ThPdSn(110) surface (space group F-43m, no. 216), 9.5 Å film | GGA-PBEsol (remark: doubtful: the gap is so narrow that the bands may be crossed or inverted) | theoretical smallest direct gap 0.172 eV
2H-GaAs(11-20) surface, 6.0 Å film | GGA-PBEsol | theoretical smallest direct gap 1.296 eV [lab value: bulk GaAs (F-43m): band gap 1.4 eV (300 K)]
Cs2PdC2 (space group P-3m1), (11-20) surface, 8.6 Å film | HSE | theoretical smallest direct gap 1.933 eV
MgZnO2(11-20) surface (space group P3m1, no. 156), 6.5 Å film | HSE06@PBE | theoretical smallest direct gap 3.996 eV [lab value: MgZnO2 (alloy, P63mc): band gap 4.5 eV (film)]
2H-MoTe2 (space group P63/mmc, no. 194), 2D sheet, 1 layer | rev-vdW-DF2 | theoretical smallest direct gap 1.129 eV [lab value: bulk MoTe2 (P63/mmc): smallest direct gap 1.06 eV (spectroscopic ellipsometry)]
GaP, (110) film, about 12 Å thick, with Sb for the outermost P | GLLB-SC | theoretical smallest direct gap 1.052 eV
In3AsSb2 (space group P3m1), (11-20) surface, 9.0 Å film | GGA-PBEsol | theoretical smallest direct gap 0.727 eV
Sn2Ge2C(010) surface (space group Cm, no. 8), 3.9 Å film | PBEsol+D3(BJ) | theoretical smallest direct gap 0.614 eV